Formula & Symmetry & Case & Method & Remark & Cell volume per atom [Å^3/atom] & experimental value \\
\hline
BiSbSe$_2$Te & R3m & +1.2% biaxial strain in the (0001) plane & PBE+D3(BJ) & - & 29.2 & - \\
W$_3$MoSe$_4$Te$_4$ & Pm & +2.4% uniaxial strain along [100] & rev-vdW-DF2 & - & 23.5 & - \\
HgZn3S2Te2 & P3m1 & -0.5% biaxial strain in the (0001) plane & PBEsol & - & 24.8 & - \\
Ti$_3$Nb$_2$WN$_6$ & Cmmm & - & PET-OMat-S (machine-learned potential) & - & 10.3 & - \\
Pb$_2$ZrSnO$_6$ & Pmm2 & -1.5% uniaxial strain along [100] & PBE & - & 14.6 & - \\
VSbO$_5$ & Amm2 & - & MACE-MPA-0 (machine-learned potential) & - & 13.1 & - \\
NaAuAs & P6$_3$/mmc & - & r²SCAN & - & 22.7 & - \\
YAlO$_3$ & R-3c & - & PBE & - & 10.4 & YAlO3 (P63/mmc): volume = 12.34 Å³/atom (diffraction) \\
LiAgTaNbO$_6$ & R3 & - & PBEsol & - & 11.4 & - \\
NbErO₄ & I4̄m2 & - & PBE & - & 14.9 & - \\
Sn4Hg2Se3Te3 & P2/m & at 4 GPa & PET-OMat-S (machine-learned potential) & - & 27.2 & - \\
SiSn & P6$_3$mc & - & PW91 & - & 28.3 & - \\
Sc$_2$AgAl & F-43m & - & PET-MAD-S 1.6 (machine-learned potential) & - & 19.2 & - \\
MnFeNi$_2$ & P4/mmm & -3% biaxial strain in the (001) plane & RPBE & - & 11.5 & - \\
In$_2$GaAlO$_6$ & P-6m2 & -0.75% biaxial strain in the (0001) plane & MACE-MPA-0 (machine-learned potential) & - & 11.5 & - \\
YInGa$_2$Al$_2$P$_6$ & Cm & - & MACE-MPA-0 (machine-learned potential) & - & 23.1 & - \\
FeCl2 & C2/m & - & rev-vdW-DF2 & not the ground state & 20.6 & FeCl2 (R-3m): volume = 21.91 Å³/atom (diffraction) \\
TaCrN$_2$ & P-6m2 & - & PET-OMat-S (machine-learned potential) & not the ground state & 9.7 & - \\
Lu$_2$YSc$_3$O$_9$ & P3m1 & - & MACE-MPA-0 (machine-learned potential) & - & 12.2 & - \\
Zn$_3$InGaO$_6$ & R3m & at 3 GPa & PET-OMAD-S (machine-learned potential) & - & 11.6 & - \\
BiAsO$_4$ & P-4m2 & - & PBE & - & 13.3 & BiAsO4 (P21/c): volume = 13.35 Å³/atom (diffraction) \\
InLiO & P4/mmm & at 2.5 GPa & PET-MAD-S 1.6 (machine-learned potential) & - & 12.8 & - \\
high-temperature clinoenstatite (MgSiO$_3$) & C2/c & +0.5% biaxial strain in the (010) plane & PBE & - & 10.5 & unstrained MgSiO3 (Pbca): volume = 10.40 Å³/atom (diffraction) \\
CoFe & P-6m2 & - & r2SCAN+rVV10 & doubtful: a missing or small moment may come from starting with too little spin, or none & 9.8 & CoFe (Pm-3m): volume = 11.66 Å³/atom (diffraction) \\
ZrTe2 & Cmce & - & PBE+D3(BJ) & - & 29.6 & - \\
NbMnCoAl & F-43m & -1.5% biaxial strain in the (001) plane & MACE-MPA-0 (machine-learned potential) & - & 13.1 & - \\
InAlN2 & P3m1 & +0.5% biaxial strain in the (0001) plane & SevenNet-0 (machine-learned potential) & - & 13.4 & - \\
wurtzite InN & P63mc & - & PBE & - & 16.0 & volume = 15.39 Å³/atom (diffraction) \\
matlockite-type BaFI & - & - & r²SCAN & - & 29.4 & volume = 28.74 Å³/atom (diffraction) \\
Ga$_7$AlP$_3$As$_5$ & Cm & - & PET-OMAD-S (machine-learned potential) & - & 21.7 & - \\
theta-Al$_2$O$_3$ & - & - & MACE-MPA-0 (machine-learned potential) & - & 9.7 & volume = 9.37 Å³/atom (diffraction) \\
Ga6PAs5 & P3m1 & - & GFN1-xTB (tight binding) & - & 23.8 & - \\